Calculated properties

PBEsol gives Li2TaNbN2Cl2 [P-6m2, hexagonal] (1 + 1 superlattice) a volume of 13 Å³ per atom. LDA predicts that In2AlGaP2As2 [P1, triclinic] (2 + 2 superlattice) has a volume of 24 Å³ per atom. PBEsol predicts that TaNbSi2C4 [P3m1, trigonal] (2 + 2 superlattice) has a volume of 12 Å³ per atom. PBEsol predicts that Sc2TaVAl2As2 [Pm, monoclinic] (2 + 2 superlattice) has a volume of 17 Å³ per atom. PBEsol gives HfZrTi2Si4 [Pm, monoclinic] (1 + 1 superlattice) a volume of 16 Å³ per atom. PBE gives TaNbRe2 [C2/m, monoclinic] a volume of 16 Å³ per atom. PET-OMat-S (machine-learned potential) gives Hf2TaNbC2N2 [R3m, rhombohedral] (1 + 1 superlattice) a volume of 12 Å³ per atom. CHGNet 0.3.0 (machine-learned potential) predicts that LiSc [P4/mmm] (3 + 3 superlattice) (remark: doubtful: it relaxed to a cell whose proportions differ from the given one's by over 8%) has a volume of 22 Å³ per atom. PBE predicts that K2PtSeS [Pmmm] (1 + 1 superlattice) has a volume of 27 Å³ per atom. PBEsol predicts that KSnP [P63mc, hexagonal] has a volume of 29 Å³ per atom. PET-MAD-S 1.6 (machine-learned potential) predicts that ThNCl [P4/nmm, tetragonal] has a volume of 20 Å³ per atom. PBE predicts that Si-I has a volume of 20 Å³ per atom. In the lab, it shows a volume of 20.02 Å³/atom (300 K, diffraction). LDA predicts that Zr4C2SeS [P-6m2, hexagonal] (1 + 1 superlattice) has a volume of 15 Å³ per atom. PBE predicts that TaCrP2 [Imm2, orthorhombic] has a volume of 14 Å³ per atom. PET-OMat-S (machine-learned potential) gives Al4P2AsSb [I-4, tetragonal] a volume of 24 Å³ per atom. PBEsol gives CoAg [P-6m2, hexagonal] a volume of 14 Å³ per atom. PBE gives AgCuIn2Se4 [I-4, tetragonal] a volume of 27 Å³ per atom. PET-OMAD-S (machine-learned potential) gives chalcopyrite AgAlS2 [I-42d, tetragonal] a volume of 21 Å³ per atom. In the lab, it shows a volume of 20.80 Å³/atom (diffraction). optB88-vdW predicts that Pb2Sn2S2TeSe [Pm, monoclinic] (1 + 1 superlattice) has a volume of 30 Å³ per atom. PBE predicts that Pd [Fm-3m] has a volume of 15 Å³ per atom. Experimentally, it has a volume of 14.71 Å³/atom (diffraction). MACE-MPA-0 (machine-learned potential) gives LuZr [P-3m1, trigonal] (4 + 4 superlattice) a volume of 26 Å³ per atom. MACE-MPA-0 (machine-learned potential) gives Ge2SiCAs4O2 [P1, triclinic] (1 + 1 superlattice) a volume of 20 Å³ per atom. PBE gives CsAuO [Cmcm] a volume of 33 Å³ per atom. Experimentally, CsAuO (I4/mmm) has a volume of 26.54 Å³/atom (diffraction). PBE+D3(BJ) gives wurtzite AlAs [P63mc] a volume of 23 Å³ per atom. In experiments on AlAs (F-43m), the volume is 22.67 Å³/atom (diffraction). PET-OMAD-S (machine-learned potential) gives Zr2MoWGe4Si4 [Pmc21, orthorhombic] (2 + 2 superlattice) a volume of 15 Å³ per atom. PBEsol gives HfWN2 [P-6m2, hexagonal] a volume of 11 Å³ per atom. PBEsol predicts that MnCoPt3Ni3 [Pmmm, orthorhombic] (2 + 2 superlattice) has a volume of 13 Å³ per atom. GFN1-xTB (tight binding) predicts that SiGe [Pmma, orthorhombic] (4 + 4 superlattice) has a volume of 23 Å³ per atom. PBE predicts that FePtPdNi [Pmmm, orthorhombic] has a volume of 14 Å³ per atom. EAM (force field) predicts that C15 ZrFe2 [Fd-3m] has a volume of 14 Å³ per atom. Experimentally, it has a volume of 14.83 Å³/atom (diffraction). PET-OMAD-S (machine-learned potential) predicts that Li2HfTa [Pmm2] has a volume of 19 Å³ per atom. PET-OMat-S (machine-learned potential) predicts that Co2AgPd [P-6m2] (4 + 4 superlattice) has a volume of 14 Å³ per atom.